DFT results

PBEsol predicts that Zr2Fe in I4/mcm, no. 140 has a density of states within about 0.4 eV of the Fermi energy of 1.092 states/eV per atom.
PBE gives a neutral Zn vacancy (site 2 of 3) in HgZnS2 in P3m1 (36-atom cell) (remark: doubtful: the moment doesn't fit the electron count, so bands are partly filled on this k-mesh) a total magnetization of the cell of 1.557 μB and a maximum spin magnetic moment on a single atom of 0.178 μB.
PBEsol predicts that the (010) surface of orthorhombic CoTe2 in Pnnm (9.4 Å film) has a theoretical band gap of 0.0 eV. In the lab, bulk CoTe2 (Pnnm) shows a band gap of 0 eV (a metal, no gap).
PBEsol gives substitutional Ge in rhombohedral Sb in R-3m, no. 166 (1 out of 32) a density of states within about 0.4 eV of the Fermi energy of 0.277 states/eV per atom.
r2SCAN+D3(BJ) predicts that substitutional As on the Te site in ordered In0.5Ga0.5Se0.5Te0.5 in R3m, no. 160 (1 out of 7) has a theoretical largest Eg near the Fermi energy of 0.723 eV and a theoretical energy of the lowest unoccupied state relative to the highest occupied state of 0.000 eV.
PBE+D3 predicts that ilmenite-type ZnSnO3 (remark: doubtful: it includes the strain energy of another functional's geometry) has a heat of formation of -1.5 eV atom⁻¹.
PBEsol gives InSc2GaO6 in R3 a heat of formation of -2.7 eV atom⁻¹.
PBE gives the (110) surface of rock-salt PbSe in Fm-3m (8.6 Å film) (remark: doubtful: it includes the strain energy of another functional's geometry) a surface energy σ of 0.2 J/m².